LDA predicts that TaHf5C4Si2 [P-3m1] has a volume of 14 Å³ per atom.
PBEsol predicts that In6Te7 [P21/m] (at 2 GPa) has a volume of 28 Å³ per atom.
r²SCAN gives KYSn2O6 [Amm2] (at 7.5 GPa) a theoretical band gap of 2.8 eV.
r2SCAN+rVV10 predicts that Sn4SSe7 [P3m1] has a density of states within about 0.4 eV of the Fermi level of 0.344 states/eV per atom.
LDA gives CsCl-type AlRu a volume of 13 Å³ per atom. In experiments on it, the volume is 13.39 Å³/atom (diffraction).
PBE predicts that TiZrN2 [P4/mmm] (at 4 GPa) has a density of states within about 0.2 eV of the Fermi level of 0.417 states/eV per atom and a mean Fermi velocity of 7.310 10⁵ m/s.
HSE03 gives SnTiO4 [Pnc2] (-0.8% uniaxial strain along [010]) a theoretical smallest direct gap of 4.217 eV.
PBE+D3(BJ) gives Bi3SbTe6 [R-3m] a theoretical band gap of 0.2 eV.
PBE gives InGaAl4Sb6 [P3m1] a volume of 31 Å³ per atom.
HSE06 predicts that 1T-HfS2 [P-3m1] (-1% biaxial strain in the (0001) plane) has a theoretical band gap of 1.5 eV. When unstrained HfS2 (P-3m1) is measured, the band gap is 2.02 eV (300 K, transmittance and thermoreflectance).
MACE-MPA-0 (machine-learned potential) gives CoNiO2 [R-3m] a volume of 10 Å³ per atom.
WC gives CoSb3 [Im-3] (remark: doubtful: it includes the strain energy of another functional's geometry) a formation energy of -0.2 eV per atom. Experimentally, CoSb3 (Im-3) has a formation enthalpy of -67 kJ/mol (skutterudite).
GW (G0W0@PBE) predicts that InGa2AlAs4 [P-4m2] (-2.4% uniaxial strain along [100]) has a theoretical smallest direct gap of 1.053 eV.
WC gives TiSiGe [C2/m] (+2.4% biaxial strain in the (001) plane) a density of states within about 0.4 eV of the Fermi level of 0.376 states/eV per atom.
PBE+D3(BJ) gives β-ZrNI a hole mass (harmonic mean over directions) of 0.637 m_e.
PBEsol gives monoclinic WO3 [P21/c] (-1.6% biaxial strain in the (001) plane) an energy relative to the unstrained cell of 1.728 meV/atom and a mean in-plane stress, positive in tension of -1.168 GPa.
LDA gives Co3VTi2 [P3m1] (at 6 GPa) a density of states within about 0.2 eV of the Fermi level of 1.238 states/eV per atom, a spin polarisation near the Fermi level of -4.43 % and a largest spin moment on one atom of 0.471 μB.
PBEsol predicts that NiFe [R-3m] has a net magnetic moment of 1.6 μB per atom. In experiments on NiFe (alloy, Fm-3m), the saturation moment per atom is 1.64 μB (magnetic induction).
MACE-MPA-0 (machine-learned potential) gives Ni3CoGeSi3 [Pm] a bulk modulus of 161 GPa.
PBEsol gives AlSc4YN6 [P4mm] (-1% biaxial strain in the (001) plane) a strain normal to the (001) plane of 0.825 %.
r²SCAN predicts that ordered CuSe0.5Te0.5 [P-6m2] has a volume of 19 Å³ per atom.
PBE0@PBE gives Zr3Si3N8 [R3] (+0.5% uniaxial strain along [0001]) a theoretical band gap of 4.5 eV.
PBE0 predicts that ordered Sc0.25Ga0.25Al0.5N [P3m1] (-1.5% biaxial strain in the (0001) plane) has a theoretical band gap of 4.7 eV.
PBEsol predicts that SnIn2Au3 [C2/m] has a volume of 21 Å³ per atom.
PBEsol gives WMoN2 [P-3m1] (-2% biaxial strain in the (11-20) plane) a density of states within about 0.2 eV of the Fermi level of 0.417 states/eV per atom, a mean Fermi velocity of 7.553 10⁵ m/s, an energy relative to the unstrained cell of 20.86 meV/atom and a mean in-plane stress, positive in tension of -16.57 GPa.
HSE06 predicts that CsKCl2 [Cmcm] has a theoretical smallest direct gap of 5.734 eV.
PBEsol predicts that AgHgPd2 [C2/m] (+2% biaxial strain in the (010) plane) has a density of states at the Fermi level of 0.448 states/eV per atom, a mean Fermi velocity of 6.560 10⁵ m/s, an energy relative to the unstrained cell of 9.564 meV/atom and a mean in-plane stress, positive in tension of 4.408 GPa.
vdW-DF-cx predicts that ordered Ba0.5Sr0.5TiO3 [Pmm2] (+2.25% uniaxial strain along [100], other dimensions held) has a theoretical smallest direct gap of 2.039 eV. Measurements on Ba0.5Sr0.5TiO3 (alloy, Pm-3m) find a smallest direct gap of 3.96 eV (film, optical transmittance).
PET-OMat-S (machine-learned potential) predicts that V3HfSi8 [Amm2] has a volume of 14 Å³ per atom.
PBE gives forsterite (Mg2SiO4) [Pnma] (at 5 GPa) a mean electron effective mass of 0.41 electron masses.
revPBE gives MnMoWB2 [Cmmm] a net magnetic moment of 0.4 μB per atom.
PBEsol predicts that RuSrBaO4 [I4mm] (+2% biaxial strain in the (001) plane) has a volume of 15 Å³ per atom.